First-principles data

HISS run on PdRbCsSe2 (Imm2, No. 44), (100) face, 3.8 Å film finished: calculated lowest direct band-gap energy E_dir = 1.694 eV
PBEsol+D3 run on La2GeI2 (P-3m1, No. 164), ultrathin sheet, 3 layers finished: calculated lowest direct band-gap energy E_dir = 0.283 eV
HSE06 run on Na3Ba3As2Bi (P-62m) finished: calculated lowest direct band-gap energy E_dir = 1.258 eV
HSEsol run on SnGe3S2Se2 (R3m), (11-20) surface, 5.9 Å film finished: calculated lowest direct band-gap energy E_dir = 1.063 eV
HSE06 run on YCaO2Cl (C2/m, No. 12), (010) face, 3.9 Å film finished: calculated lowest direct band-gap energy E_dir = 4.894 eV
HSE06 run on CdBa2B2O6 (C2/m, No. 12) finished: calculated lowest direct band-gap energy E_dir = 4.991 eV
r2SCAN run on hexagonal YH3O3 (P63/m, No. 176), (10-10) face, 10.8 Å film finished: calculated lowest direct band-gap energy E_dir = 4.470 eV
HISS run on AgYSe2 (P-3m1, No. 164) finished: calculated lowest direct band-gap energy E_dir = 2.870 eV, harmonic average of the effective mass of holes over crystal directions = 0.342 m0
HSE06 run on BaCu2Se2 (P-3m1), (11-20) surface, 6.3 Å film finished: calculated lowest direct band-gap energy E_dir = 1.941 eV [measured: BaCu2Se2 (Pnma): optical gap = 1.8 eV (roughly, at room temperature, by optical transmission and diffuse reflectance, on a polycrystal)]
HSE06+D3 run on Sb2SeTe2 (P-1, No. 2) finished: calculated lowest direct band-gap energy E_dir = 0.418 eV [measured: Sb2SeTe2 (alloy, R-3m): band gap = 0.42 eV (98 K, FTIR)]
r2SCAN run on SnPbS2 (C2/m, No. 12), (010) face, 8.2 Å film finished: calculated lowest direct band-gap energy E_dir = 1.669 eV
HSE06 run on TiAg2MgS4 (I-4, No. 82), (100) face, 14.1 Å film finished: calculated lowest direct band-gap energy E_dir = 2.208 eV
MS-PBEl run on AlKS2 (C2/c, No. 15), (001) face, 7.6 Å film finished: calculated lowest direct band-gap energy E_dir = 3.602 eV
HSE06 run on Ag2BaTe2 (Pnma, No. 62) finished: calculated lowest direct band-gap energy E_dir = 1.548 eV
WC run on ordered Sn0.5Ge0.25Si0.25 (P21/m, No. 11), (010) face, 4.3 Å film, hydrogen-capped finished: calculated lowest direct band-gap energy E_dir = 1.999 eV
HSE06 run on BiCaO2Cl (P21/m, No. 11), (110) face, 10.2 Å film finished: calculated lowest direct band-gap energy E_dir = 4.325 eV
PBEsol run on SrCa3Ge2 (Pmc21), (110) surface, 8.5 Å film (remark: doubtful: the gap is so narrow that the bands may be crossed or inverted) finished: calculated lowest direct band-gap energy E_dir = 0.133 eV
HISS run on Tl2SrO2 (R-3m, No. 166) finished: calculated lowest direct band-gap energy E_dir = 2.889 eV
optB88-vdW run on SrHN (Cmcm, No. 63) finished: calculated lowest direct band-gap energy E_dir = 1.216 eV
HSE06 run on ordered Sc0.4In0.2Al0.4N (Imm2, No. 44) finished: calculated lowest direct band-gap energy E_dir = 2.675 eV
r2SCAN run on BiAlNi2Ti2 (I-42d, No. 122), (110) face, 4.1 Å film (remark: doubtful: the gap is so narrow that the bands may be crossed or inverted) finished: calculated lowest direct band-gap energy E_dir = 0.114 eV
HSE06+D3(BJ) run on W5S7Se3 (Cm), sheet, 1 layer finished: calculated lowest direct band-gap energy E_dir = 2.229 eV, harmonic average of the effective mass of holes over crystal directions = 0.374 m0 [measured: WS1.4Se0.6 (alloy, P63/mmc): optical gap = 1.81 eV (1 layer, micro-photoluminescence peak)]
HSE06 run on Sc2CS (P63/mmc, No. 194), (11-20) face, 3.4 Å film finished: calculated lowest direct band-gap energy E_dir = 2.224 eV
HSE12 run on Fr5Br2I3 (C2/m), (110) surface, 10.1 Å film finished: calculated lowest direct band-gap energy E_dir = 4.546 eV
HSE06 run on Pb2SnSTe2 (P3m1), (11-20) surface, 11.0 Å film finished: calculated lowest direct band-gap energy E_dir = 1.337 eV
rVV10 run on CdClI (P21/m) finished: calculated lowest direct band-gap energy E_dir = 1.997 eV
r2SCAN run on K5H3F2 (C2/m), (110) surface, 14.6 Å film finished: calculated lowest direct band-gap energy E_dir = 3.129 eV
HSE06 run on ordered Pb2CdSe2.5Te0.5 (P-3m1, No. 164), (10-10) face, 7.4 Å film finished: calculated lowest direct band-gap energy E_dir = 1.366 eV
HSE06 run on InGa3Al2N6 (C2), (100) surface, 14.4 Å film finished: calculated lowest direct band-gap energy E_dir = 2.858 eV
HSE06 run on CdMg2O3 (Cc, No. 9), (010) face, 15.1 Å film finished: calculated lowest direct band-gap energy E_dir = 3.278 eV
vdW-DF run on CuBaBSe3 (C2/m, No. 12), (001) face, 21.2 Å film finished: calculated lowest direct band-gap energy E_dir = 1.121 eV
HISS+SOC run on Ruddlesden-Popper Cd2Rb3Cl7, (001) face, 13.1 Å film finished: calculated lowest direct band-gap energy E_dir = 5.153 eV